DFT results

formula; symmetry; theory; volume [Å³/atom]; lab value
rhombohedral Sc3B4; R-3m, rhombohedral; LDA; 12; -
tetragonal HfSiS; P4/nmm, tetragonal; r²SCAN; 17; volume 16.52 Å³/atom (diffraction)
triclinic HgPbI4; P1, triclinic; r2SCAN+rVV10; 41; -
orthorhombic InHgMo2Ti4; Pmmm, orthorhombic; r²SCAN; 17; -
orthorhombic S2Br2 (sulfur monobromide); Aea2, orthorhombic; r2SCAN+rVV10; 29; volume 30.02 Å³/atom (diffraction)
Th3Si5H; P-62m; r²SCAN; 20; -
cubic Ga2RuLi; Fm-3m, cubic; PBEsol; 13; volume 14.03 Å³/atom (diffraction)
Tl4SiO4; I-4; r²SCAN; 22; -
rhombohedral Au3Rb2CsAs2; R-3m, rhombohedral; r2SCAN+rVV10; 30; -
monoclinic Sc3Ag2RbTe6; C2/m, monoclinic; r2SCAN+rVV10; 31; -
NbO2F; Cc; r2SCAN+rVV10; 14; -
tetragonal WBa2O5; P4mm, tetragonal; r²SCAN; 18; -
orthorhombic NbK2O2N; Cmc21, orthorhombic; r2SCAN+rVV10; 20; -
Na2TiO3; C2/m; r²SCAN; 11; -
BaSi; Cmcm; r²SCAN; 32; volume 30.97 Å³/atom (diffraction)
cubic VMnCs2I6; Fm-3m, cubic; r2SCAN+U; 40; -
monoclinic In2Ba3P4; C2/c, monoclinic; r2SCAN+rVV10; 30; -
tetragonal CoLaBN; P4/nmm, tetragonal; r2SCAN+rVV10; 13; -
hexagonal IrNiBa2Br; P-6m2, hexagonal; r2SCAN+rVV10; 28; -
tetragonal SrLiN; P42/mmc, tetragonal; r2SCAN+rVV10; 18; -
Mg3ZnTe4; I-42m; r²SCAN; 32; -
cubic NaH (sodium hydride); F-43m, cubic; r2SCAN+rVV10; 17; NaH (Fm-3m): volume 14.53 Å³/atom (diffraction)
SrMg5Sn3; P4/mmm; r²SCAN; 26; -
cubic PdBaLi8; Fm-3m, cubic; r²SCAN; 25; -
Rb2YInCl6; P21/c; HSE06+D3; 32; -
trigonal Ni2TcHf3Sb3; P3m1, trigonal; r²SCAN; 20; -
Li6NiCo2O6F3; P-1; r2SCAN+U; 8; -
ScCuGe; P-62m; r²SCAN; 16; -
orthorhombic PdTiGe; Pnma, orthorhombic; r²SCAN; 15; PdTiGe (P-62m): volume 15.52 Å³/atom (293 K, diffraction)
Rb2Ca2TeO6; C2/m; r²SCAN; 17; -
MoSi2-type Al2Os; -; r²SCAN; 14; -
monoclinic SbSO4Cl; Cc, monoclinic; r²SCAN; 17; -